First-principles data

crystal, space group, case, theory, average volume per atom [A^3/atom], observed
trigonal Te4As3PI4, P3m1, -, r2SCAN+D3(BJ), 31.4, -
trigonal WMoSSe3, P3m1, -, rVV10, 20.6, -
rhombohedral In7PAs6, R3m, under an applied pressure of 6 GPa, GGA-PBEsol, 25.5, -
cubic NbPtGa, F-43m, -, LDA, 17.5, -
tetragonal Hg2SnGeAs4, I-42m, -, SevenNet-0 (machine-learned potential), 28.5, -
tetragonal CsRbGeCl4, I4mm, -1% [110] uniaxial strain, r²SCAN, 32.8, -
Pd3Pt2AuIn6, Immm, -, r²SCAN, 17.9, -
orthorhombic Cd6S5Se, C222, -, GGA-PBEsol, 25.2, -
CsCl-type CoAl, -, "(111) biaxial strain, ε = +2%", HSE, 11.4, -
cubic LiCu2Si, Fm-3m, -, r2SCAN-L, 11.7, volume = 12.04 Å³/atom (diffraction)
orthorhombic ScRuNiZn, Pmmm, -, optPBE-vdW, 14.5, -
monoclinic Rb2AuCuSe2, C2/m, -, WC, 33.9, -